| compound | space group | system | experimental value | functional | result |
|---|---|---|---|---|---|
| Nb | Im-3m | - | a = 3.3 Å (body-centred cubic, 300 K, X-ray diffraction), density 8.57 g/cm³ (at STP) | DFT (PBEsol) | a 3.267 Å; mass density 8.850 g/cm^3; mean NN distance 2.829 Å; average distance from Nb to its 8 nearest neighbors 2.829 Å |
| Ca2N | R-3m | +0.75% biaxial strain in the (0001) plane | unstrained Ca2N (R-3m): a = 3.62 Å | DFT (PBEsol) | a 3.584 Å; lattice parameter c 19.00 Å; mass density 2.219 g/cm^3; mean NN distance 2.411 Å; shortest Ca–neighbor distance in the first coordination shell 2.411 Å; largest Ca–ligand distance in the first coordination shell 2.411 Å |
| CMgN2 | R-3m, no. 166 | - | a = 3.273, c = 14.128 Å (powder X-ray diffraction) | DFT (r2SCAN) | a 3.256 Å; lattice parameter c 14.13 Å; mass density 2.471 g/cm^3; mean NN distance 1.467 Å; shortest N–neighbor distance in the first coordination shell 1.226 Å; largest N–ligand distance in the first coordination shell 1.226 Å |
| NbRuRhAl | P4mm | - | - | DFT (r2SCAN) | a 3.007 Å; lattice parameter c 6.432 Å; mass density 9.246 g/cm^3; mean NN distance 2.613 Å |
| N4VW3 | P-6m2, no. 187 | - | - | DFT (PBEsol) | a 2.819 Å; lattice parameter c 11.23 Å; mass density 14.15 g/cm^3; mean NN distance 2.136 Å |
| AlB2-type B2Hf | P6/mmm, no. 191 | 5 GPa | B2Hf (P6/mmm) at ambient pressure: a = 3.133, c = 3.463 Å (polycrystal, 91.4% dense, X-ray diffraction); B2Hf (hexagonal, P6/mmm) at ambient pressure: density 11.19 g/cm³ (theoretical density) | DFT (PBEsol) | a 3.110 Å; lattice parameter c 3.421 Å; mass density 11.60 g/cm^3; mean NN distance 2.024 Å; shortest Hf–neighbor distance in the first coordination shell 2.480 Å; largest Hf–ligand distance in the first coordination shell 2.480 Å |
| CrB-type CaSi | - | - | a = 4.59, b = 10.795, c = 3.91 Å (diffraction, on the paper's own axes), density 2.39 g/cm³ (orthorhombic, 298 K) | DFT (PBEsol) | a 4.471 Å; b-axis lattice constant 10.65 Å; lattice parameter c 3.864 Å; mass density 2.459 g/cm^3; mean NN distance 2.739 Å |
| Cd2SSe | P3m1, no. 156 | - | - | DFT (PBEsol) | a 4.215 Å; lattice parameter c 6.884 Å; mass density 5.265 g/cm^3; mean NN distance 2.555 Å |
| Cd2S3Zn | Imm2, no. 44 | - | - | DFT (PBEsol) | a 3.987 Å; b-axis lattice constant 12.03 Å; lattice parameter c 5.700 Å; mass density 4.693 g/cm^3; mean NN distance 2.390 Å |
| NaCl-type SSr | - | +2.4% [111] uniaxial strain | unstrained SSr (Fm-3m): a = 6.02 Å (298 K), density 3.643 g/cm³ | DFT (PBEsol) | a 5.998 Å; mass density 3.686 g/cm^3; mean NN distance 2.999 Å; shortest S–neighbor distance in the first coordination shell 2.999 Å; largest S–ligand distance in the first coordination shell 2.999 Å; average strain perpendicular to the loading direction -0.666 % |
| rock-salt CaO | Fm-3m | - | a = 4.802 Å (NaCl type), density 3.35 g/cm³ (theoretical density) | DFT (PBEsol) | a 4.776 Å; mass density 3.419 g/cm^3; mean NN distance 2.388 Å; average distance from O to its 6 nearest neighbors 2.388 Å |
| C2GeSi | P-4m2, no. 115 | - | - | DFT (PBEsol) | a 3.155 Å; lattice parameter c 4.452 Å; mass density 4.673 g/cm^3; mean NN distance 1.914 Å; shortest Ge–neighbor distance in the first coordination shell 1.966 Å; largest Ge–ligand distance in the first coordination shell 1.966 Å |
| Hf2N2S | P-3m1, no. 164 | 6 GPa | - | DFT (PBEsol) | a 3.522 Å; lattice parameter c 6.260 Å; mass density 10.30 g/cm^3; mean NN distance 2.213 Å; shortest S–neighbor distance in the first coordination shell 2.741 Å; largest S–ligand distance in the first coordination shell 3.055 Å |
| B1 CTi | - | 6 GPa | CTi (NaCl type, Fm-3m) at ambient pressure: a = 4.327 Å (298 K), density 4.938 g/cm³ (theoretical (from lattice)) | DFT (PBEsol) | a 4.262 Å; mass density 5.137 g/cm^3; mean NN distance 2.131 Å; shortest C–neighbor distance in the first coordination shell 2.131 Å; largest C–ligand distance in the first coordination shell 2.131 Å; volumetric strain -2.127 % |
| L10 PtZn | P4/mmm, no. 123 | 2.5 GPa | PtZn (P4/mmm) at ambient pressure: a = 2.864, c = 3.51 Å (diffraction) | DFT (PBEsol) | a 2.828 Å; lattice parameter c 3.456 Å; mass density 15.65 g/cm^3; mean NN distance 2.643 Å; shortest Zn–neighbor distance in the first coordination shell 2.643 Å; largest Zn–ligand distance in the first coordination shell 2.828 Å |
| rocksalt AgCl | - | 2 GPa | AgCl (cubic, Fm-3m) at ambient pressure: a = 5.55 Å; AgCl (face centered cubic, Fm-3m) at ambient pressure: density 5.56 g/cm³ | DFT (PBEsol) | a 5.390 Å; mass density 6.079 g/cm^3; mean NN distance 2.695 Å; shortest Ag–neighbor distance in the first coordination shell 2.695 Å; largest Ag–ligand distance in the first coordination shell 2.695 Å; volumetric strain -3.191 % |